formula & symmetry & case & theory & remark & result & lab value \\
\hline
ScInCu$_2$O$_4$ & P$\bar{3}$m1 & 1 + 1 superlattice & HSE & - & calculated VBM–CBM gap 2.10 eV & - \\
Sn$_5$S$_2$Se$_3$ & R$\bar{3}$m & - & r²SCAN & - & frequency of the lowest Γ-point optical mode (negative values denote imaginary frequencies) -65.16 cm^-1 & - \\
LaAuAl & P$\bar{6}$2m & - & MN12-L & - & density of states within about 0.2 eV of the Fermi energy 0.446 states/eV per atom & - \\
SnGe8Pb3 & Pmm2 & - & HSE & - & ΔH$_f$ 0.18 eV/atom & - \\
PtIn4 & Pm-3m & on the lattice of CoIn4 & rev-vdW-DF2 & - & density of states within about 0.2 eV of the Fermi energy 0.455 states/eV per atom & - \\
Cu$_2$CoCrO$_4$ & C2/m & -2.4% biaxial strain in the (001) plane & GGA-PBEsol & - & calculated VBM–CBM gap 0.60 eV & - \\
MgCd$_2$BeSSe$_3$ & Pm & - & HSE & - & theoretical density 4.522 g cm⁻³; mean nearest-neighbour distance 2.415 Å; cell length a 7.117 Å; b-axis lattice constant 4.045 Å; c 7.131 Å; conventional unit cell angle β 109.4 degrees & - \\
Ag$_3$AsS$_4$ & I$\bar{4}$2m & - & TM & - & ΔH$_f$ -0.02 eV/atom & - \\
Ni$_3$In & Pm$\bar{3}$m & +2.4% uniaxial strain along [001], other dimensions held & r²SCAN & - & net magnetic moment μ 0.24 Bohr magnetons per atom & - \\
TaB$_2$ & P6$_3$/mmc & - & HSE & - & B$_0$ 302 GPa & TaB2 (AlB2-type hexagonal, P6/mmm): bulk modulus 336.3 GPa (powder, equation of state from high-pressure X-ray diffraction) \\
NiAs-type IrSn & P6$_3$/mmc & +1.5% biaxial strain in the (11-20) plane, other dimensions held & GGA-PBEsol & without LO-TO splitting & highest-frequency Γ mode without LO–TO splitting 163 cm^-1 & - \\
Pt$_2$Te$_2$SeS & Pm & - & r²SCAN & - & density of states within about 0.2 eV of the Fermi energy 0.238 states/eV per atom; direction-averaged ω$_p$ 2.123 eV; directionally averaged resistivity–mean free path product 48.30 10⁻¹⁶ Ω m² & - \\
SnSi$_5$C$_4$Ge$_2$ & P3m1 & - & r²SCAN & - & density of states within about 0.4 eV of the Fermi energy 0.126 states/eV per atom & - \\
Si3Ge5 & Pmm2 & - & GFN1-xTB (tight binding) & without LO-TO splitting & highest-frequency Γ mode without LO–TO splitting 426 cm^-1 & - \\
LuScTe & P4/nmm & - & GGA-PBEsol & - & frequency of the lowest Γ-point optical mode (negative values denote imaginary frequencies) 70.79 cm^-1; ab-plane electron-phonon resistivity at 300 K 34.15 μΩ·cm; ρ$_c$ (phonon-limited, 300 K) 55.65 μΩ·cm; λ$_{ep}$ 0.333; conduction-electron mean free path at 300 K 4.466 nm & - \\
Y2GeMoO8 & I-4 & - & GGA-PBEsol & - & frequency of the lowest Γ-point optical mode (negative values denote imaginary frequencies) 93.34 cm^-1 & - \\